Calculated properties

[r²SCAN+rVV10] Ir adatom on free-standing 1L 1H-MoS₂ with a V_Mo + 3V_S defect complex of adjacent sites, cut from the upper face, at the top of the penetration barrier (remark: the top is a crossing of two electronic states): height above the sheet's mid-plane = -0.12 Å, Bader charge of Ir = -0.14 e, shortest Ir-S distance = 2.28 Å, shortest Ir-Mo distance = 2.94 Å, deformation energy of the sheet = 1.57 eV
[transition-state theory on rev-vdW-DF2//r²SCAN+rVV10] clean (110) facet of W, reaction Hf(OtBu)4 → C16H35HfO4* + H* (by C-H scission; Hf(OtBu)4 = tetrakis(tert-butoxo)hafnium) at a full inhibitor layer of trimethoxy(propyl)silane (bound by Si(nPr)(OMe)3 → SiC5H13O2* + CH2O* + ½ H2; 2.0 per nm²), lateral cell area 1.48 nm², under 10 Pa of gas (remark: not checked against measurements; an unconfirmed saddle; the inhibitors move aside, over an unknown barrier; with estimated vibrations): Arrhenius activation energy of the reaction from the adsorbed state (250 °C) = 1.82 eV, log10 of the rate constant of the reaction from the adsorbed state in s⁻¹ (250 °C) = -7.8, log10 of the reverse rate constant in s⁻¹ (250 °C) = 6.5, log10 of the reaction probability per collision (250 °C) = -21.1
[r²SCAN] Sc2RuIn (space group P4/mmm): lattice constant a = 3.2965 Å, lattice constant c = 7.1168 Å [lab value: a = 3.303, c = 7.052 Å (293 K, diffraction)]
[LAK on r²SCAN geometries] amorphous oxide of Ga and Zn in the atomic ratio 1:5, O atom (bonded to 1 Ga and 3 Zn; 2.80 Å from the defect) at interstitial H (charge -1; as a hydroxyl; nearest metals Zn at 2.3 Å, Zn at 2.4 Å, Ga at 2.5 Å, Zn at 2.5 Å and Zn at 2.6 Å) (remark: such values missed their lab check; a learned potential made the glass; it may ionize in a larger cell; metals trap two of the electrons, and in HSE06 such forms are almost never as stable as charge +1; includes a lasting rearrangement of the glass): quadrupole coupling C_Q of ¹⁷O = -1.76 MHz
[r²SCAN+rVV10] unsupported 4-cation-layer (011) slab cleaved from ferroelectric o-ZrO₂ (Pca21), P_s along c, 1 × (OH⁻ on the + face, H⁺ on the − face) adsorbed per cell of area 38 Å² (remark: not checked against measurements; sensitive to the arrangement of H; the k-mesh can miss a band edge): ionisation energy (polarization's positive face) = 6.99 eV, ionisation energy (polarization's negative face) = 5.95 eV, electron affinity (polarization's positive face) = 2.97 eV, electron affinity (polarization's negative face) = 1.92 eV, calculated band gap (counting any surface states) = 4.02 eV
[B3LYP-D4/C-PCM with no outer waters] aqueous [Si(OH)4], tetrahedral, singlet: highest harmonic wavenumber = 3815 cm-1
[r²SCAN with semicore states] amorphous In-Ga-Zn oxide (In:Ga:Zn = 1:1:4), Zn atom (bonded to 4 O at 1.94 to 2.09 Å) (the higher in coupling of 2 such), defect-free, quenched sample 3 (remark: such values missed their lab check; a learned potential made the glass): quadrupole coupling C_Q of ⁶⁷Zn = 22.6 MHz
[HSE] substitutional F at the O site in a-InGaZnO with In:Ga:Zn = 5:1:6, O site, defect-free cell: d(O–Zn) = 2.02, 2.24 Å, d(O–In) = 2.14, 2.36 Å (remark: a learned potential made the glass; not checked against measurements; one site in one model): reaction energy of filling the O vacancy (negative if favourable) (from ½F2, charge 0 when empty and +1 when filled, Fermi level at the conduction band minimum) = -4.41 eV, reaction energy of filling the O vacancy (negative if favourable) (from ½F2, charge +2 when empty and +1 when filled, Fermi level at the conduction band minimum) = -4.23 eV
[HSE06 on r²SCAN geometries] a-InGaZnO (In:Ga:Zn = 10:1:1), In atom (bonded to 5 O at 2.04 to 2.43 Å), defect-free, melt-quenched sample 4 (remark: such values missed their lab check, which had only other elements; a learned potential made the glass): quadrupole coupling C_Q of ¹¹⁵In = 250 MHz
[DD-PBE0] interstitial H in amorphous Ga-Zn-O with an Ga/Zn atomic ratio of 1/1, sample #6 (162 atoms), Fermi level at the CBM, relative to ½H₂ (remark: a learned potential made the glass; not checked against measurements; includes a lasting rearrangement of the glass): formation energy at the most stable site (charge -1, as a hydroxyl beside two trapped electrons) = -0.28 eV
[optB88-vdW//rev-vdW-DF2] decomposition of surface-bound RhCl(CO)₂ to surface-bound Rh(CO)₂ and Cl on Rh(111) with 6.0 coadsorbed O atoms per nm², slab area 1.01 × 10⁻¹⁴ cm² per cell (remark: the same calculation in rev-vdW-DF2 missed its lab check on clean surfaces' barriers; the barrier may be too high, as the path starts above the reactants' lowest state; the layer rearranges into a higher form than its reference, and a lower one may exist): activation barrier from the adsorbed reactant = 0.73 eV, energy of the transition state relative to the gas-phase reactant = -1.88 eV, energy of the transition state less that on the clean surface, both relative to the gas = 1.42 eV
[r²SCAN] O vacancy near the SiO₂/Si₃N₄ interface, distance to interface 1 = 5.1 Å, in a-SiO₂, Si coordination number 2 (remark: one site in one model; shallow levels aren't counted; includes a wider rearrangement of the stack): stable charge with the Fermi level at the VBM of amorphous Si3N4 = 2 e, stable charge with the Fermi level at the CBM of amorphous Si3N4 = 0.00 e
[RPBE//rev-vdW-DF2] decomposition of surface-bound MoO₂Cl₂ to surface-bound MoOCl₂ and O on Mo(110) with 8.0 coadsorbed Cl atoms per nm², slab area 1.12 × 10⁻¹⁴ cm² per cell (remark: the layer rearranges into a higher form than its reference, and a lower one may exist; the saddle has no imaginary mode on a rigid slab; the reactant is unbound in this method, so this means little): activation barrier from the adsorbed reactant = 0.59 eV
[ωB97M-V//ωB97X-D3(BJ)] the gas-phase dissociative electron attachment e⁻ + GaMe2(GeH3) → GaMe(GeH3)⁻ + CH3 (remark: not checked against measurements): thermochemical threshold energy at 0 K = 1.53 eV
[transition-state theory on HSE06-D3(BJ)//r²SCAN+rVV10] a-Si₃N₄ with 4.3 NH₂/nm² and 4.3 NH/nm², chlorotrimethylsilane adsorbed, 1.16 nm² of surface per supercell (remark: not checked against measurements; one patch of a glass that a learned potential made; the slab has a lower form): Arrhenius activation energy of molecular desorption (250 °C) = 0.55 eV, log10 of the rate constant of molecular desorption in s⁻¹ (150 °C) = 9.5, log10 of the rate constant of molecular desorption in s⁻¹ (250 °C) = 10.8, log10 of the rate constant of molecular desorption in s⁻¹ (350 °C) = 11.6, log10 of the rate constant of molecular desorption in s⁻¹ (450 °C) = 12.2
[RPBE//rev-vdW-DF2] reaction Ta(cyclo[CCHCHCHCH])(Cp)* → Ta(Cp)* + cyclo[CCHCHCHCH]* on Si-terminated TaSi2(10-12): activation barrier from the adsorbed reactant = 0.73 eV
[RPBE//rev-vdW-DF2] loss of one N atom from adsorbed HCN to the surface, forming CH* and N*, on Al-terminated Al₃Ta(110) (remark: not checked against measurements): reaction energy (each species adsorbed separately) = -0.39 eV
[rev-vdW-DF2] single Ge atom adsorbed on a suspended 2H-MoS₂ monolayer (remark: such values missed their lab check): transition level above valence band (0/-1) = 2.08 eV, transition level below conduction band (0/-1) = -0.36 eV, transition level relative to the vacuum level (0/-1) = -4.08 eV
[r²SCAN+rVV10//rev-vdW-DF2] SiH₃SiHSiH₃* → SiH₃SiH* + SiH₃* on Si-terminated PtSi(011) (b < a < c) (remark: not checked against measurements): reaction energy (each species adsorbed separately) = -0.47 eV
[r²SCAN on HSE06 geometries] m-HfO₂, Hfᵢ defect, charge +3, spin 1/2, about C1 symmetry, nucleus: Hf with 7 O at 2.06 to 2.19 Å, 3.28 Å from the atom with the most spin (remark: hardly checked against measurements for such a metal; the orbital term is left out, and may be large; the isotropic part lacks core polarization): isotropic ¹⁷⁷Hf hyperfine coupling a = 5.93 MHz, axial ¹⁷⁷Hf hyperfine coupling b (A∥ = a + 2b) = 0.21 MHz
[r²SCAN] wurtzite BeO (space group P63mc), interstitial H, charge +1, atom: O with 1 H at 0.96 Å and 3 Be at 1.68 Å, 1.0 Å from the defect: Bader charge of O (ground state) = -1.54 e, change in the Bader charge of O (from the perfect crystal) = 0.18 e
[LAK + Landauer transport] 80-degree asymmetric boundary joining the (1 0 1) and (1 -1 0) faces of two MnP-type NiSi grains (remark: the same calculation in r2SCAN missed its lab check on pure metals' clean boundaries; may not be converged): specific resistance = 2.18 fΩ m², mean electron reflection probability (incident from the (1 0 1) grain) = 57.7 %, mean electron reflection probability (incident from the (1 -1 0) grain) = 56.0 %, Landauer conductance per area = 0.2607 ×10¹⁵ S/m²
[HSE06-D3(BJ)//r²SCAN+rVV10] clean Ge(001)-2×1, reaction SiH4(g) → SiH3* + H* (dissociative adsorption) at neighbouring atoms of two dimers in one row (bare Ge and bare Ge), 2.56 nm² cell (remark: r2SCAN+rVV10 missed its lab check on barriers; a lower path may exist): activation barrier (from the adsorbed state) = 0.73 eV, transition-state energy (relative to the separated reactants) = 0.25 eV, reverse barrier = 1.61 eV, overall barrier (largest rise from any state to a later one) = 0.73 eV
[r²SCAN+rVV10] hydroxylated bixbyite Y₂O₃(111) with 3.1 bridging OH/nm², reaction OH* + MeSO3H → O3SMe* + H2O (surface group's replacement), slab model with a 1.94 nm² lateral cell (remark: not checked against measurements; a barrierless path may exist; a higher saddle may lie on the way; a lower path may exist; the product isn't quite the equation's; the saddle covers only a later part of the step; the saddle may be that of another motion): activation barrier (from the start of the path) = 0.01 eV, transition-state energy (relative to the separated reactants) = -1.85 eV, reverse barrier (from the adsorbed products) = 0.81 eV, overall barrier (largest rise from any state to a later one, desorption included) = 1.09 eV